LuAuAl in P-62m by r2SCAN meta-GGA => density 11.13 g/cm³, energy above competing phases -81 meV/atom, cohesive energy 4.61 eV/atom, states at Fermi level 0.49 per eV per atom
SrAg8Ga4 in I4/mmm by r2SCAN+rVV10 => density 8.76 g/cm³, energy above competing phases 52 meV/atom, cohesive energy 3.17 eV/atom, states at Fermi level 0.26 per eV per atom
Na2CeO3 in C2/c by r2SCAN meta-GGA => shear modulus 37 GPa, Young's modulus 94 GPa
lead monoxide in P4/nmm by r2SCAN meta-GGA => shear modulus 12 GPa, Young's modulus 30 GPa
dolomite-type MgSn(BO3)2 by r2SCAN+rVV10 => formation energy -2.57 eV per atom
NbMo2O6 in P42/mnm by DFT (PBEsol) => bulk modulus 242 GPa
MnIrAl2 in P4/mmm, (1 0 2) facet by r2SCAN meta-GGA => surface energy 1.67 J/m²
Fe3Al2 in R-3m, (10-11) surface by r2SCAN meta-GGA => work function 4.28 eV
Zr2CoNi in Amm2 by r2SCAN meta-GGA => bulk modulus 138 GPa
TlAgCdTe3 in Cm, (0 1 0) facet by r2SCAN+rVV10 => ionization potential 5.22 eV
perfluoropentacene in C2/m by r2SCAN+rVV10 => calculated band gap 2.31 eV [experiment: C22F14 (P21/c): band gap = 2.5 eV (film, 10 nm)]
ZrCoZn in Imma by r2SCAN meta-GGA => net magnetic moment 0.29 μB per atom
reidite (ZrSiO4) in I41/a by r2SCAN (on a learned potential's structures, which DFT didn't relax again where its forces were small, with any size correction from that potential's own relaxations) => migration barrier for interstitial Cu along the easiest path 0.79 eV
Ti5Nb2Mo5 in C2/m, (3 1 -3) facet by r2SCAN meta-GGA => surface energy 2.40 J/m²
MgIn2N2 in P63/mmc by r2SCAN+rVV10 => density 6.50 g/cm³, energy above competing phases -5 meV/atom, cohesive energy 3.75 eV/atom
Ag8Bi7TiF32 in I4/mmm by r2SCAN0 => volume 14.7 Å³ per atom